Computed values

SnSiGeO6 (P2) by GGA-PBE => formation energy -1.87 eV per atom
Nb1 O5 Ta1 (Pm), -3% strain applied along the [001] axis by vdW-DF-cx (remark: doubtful) => electron effective mass 0.79 electron masses
Fe3Pt2Co3 (P-4m2), +0.5% biaxial strain in the (001) plane by EAM (force field) => volume 11.9 Å³ per atom
TiO2 (anatase), uniaxial ε_[110] = +1%, ε⊥ = 0 by GGA-PBE => energy relative to the unstrained cell 0.885 meV/atom, uniaxial stress, positive in tension 2.855 GPa
hexagonal BaVS3 (P6_3/mmc) by r²SCAN+rVV10 => theoretical band gap 0.00 eV
Cs1 F6 K1 Pt1 (F-43m) by LDA (remark: doubtful) => hole mass (harmonic mean over directions) 6.589 m_e
Co2 Mg1 O3 (P3m1) by rigid-ion Morse (force field) => bulk modulus 119 GPa
Ge1 O1 P2 Si1 (Cc) by GGA-PBEsol => lowest optical phonon at the zone centre (negative if imaginary) 80.80 cm⁻¹, mean electronic relative permittivity 9.130, long-wavelength refractive index (mean over directions) 3.022
ilmenite-type MnGeO3 (R-3), +2.4% biaxial strain parallel to (0001) by PBE+U => largest spin moment on one atom 4.507 μB; vs observed: unstrained MnGeO3 (R-3): ordered moment = 4.6 μB (for Mn, 4.2 K, time-of-flight neutron powder diffraction)
cubic HfO2 by GGA-PBEsol => volume 10.6 Å³ per atom; vs observed: volume = 11.15 Å³/atom (diffraction)
HgTiNSb (P3m1), at 2 GPa by CHGNet 0.3.0 (machine-learned potential) => volume 23.2 Å³ per atom
RbCaInP2 (P-4m2), +1.2% biaxial strain in the (001) plane by LDA => theoretical smallest direct gap 0.747 eV
TaNbV2O10 (P4) by SevenNet-0 (machine-learned potential) => lowest optical phonon at the zone centre (negative if imaginary) 48.85 cm⁻¹
ordered Mg0.75Zn0.25O (Cmmm) by GW (G0W0@PBE) => theoretical smallest direct gap 5.379 eV
As2 Ga1 In2 N1 (Cm) by GGA-PBEsol => formation energy -0.13 eV per atom
ordered Sn0.5Ge0.25Si0.25 (P3m1), 1.5 GPa by PET-OMat-S (machine-learned potential) (remark: without LO-TO splitting) => highest zone-center phonon 331 cm⁻¹
Co3 Ru1 Si8 (Cmmm) by GFN1-xTB (tight binding) (remark: without LO-TO splitting) => highest zone-center phonon 407 cm⁻¹
ordered Al0.75Ga0.25P (P-43m), +1.6% biaxial strain parallel to (111) by PET-OMat-S (machine-learned potential) => volume 21.4 Å³ per atom
Ge1 Hf1 Si1 (F222) by PET-OMat-S (machine-learned potential) (remark: without LO-TO splitting) => highest zone-center phonon 317 cm⁻¹
Nb1 S1 Se1 (R3m), -1.6% biaxial strain parallel to (0001) by GFN1-xTB (tight binding) => density of states within about 0.2 eV of the Fermi level 1.387 states/eV per atom, mean Fermi velocity 1.328 10⁵ m/s, energy relative to the unstrained cell 2.816 meV/atom, mean in-plane stress, positive in tension -1.953 GPa
Hf1 N3 Nb1 Ti1 (Imm2) by GGA-PBEsol => formation energy -1.72 eV per atom
As1 Ba1 Ni2 P1 (P4mm), magnetic moments reversed on every other (110) plane by GGA-PBE => density 6.176 g/cm³, mean distance to the nearest neighbour 2.517 Å
Pd1 Pt1 Si2 Ti2 (Pmn2_1), +1% biaxial strain parallel to (100) by r²SCAN => energy relative to the unstrained cell 2.516 meV/atom, mean in-plane stress, positive in tension 2.868 GPa
Tl3AsSe3 (R3m) by r²SCAN => volume 30.1 Å³ per atom; vs observed: volume = 28.50 Å³/atom (diffraction)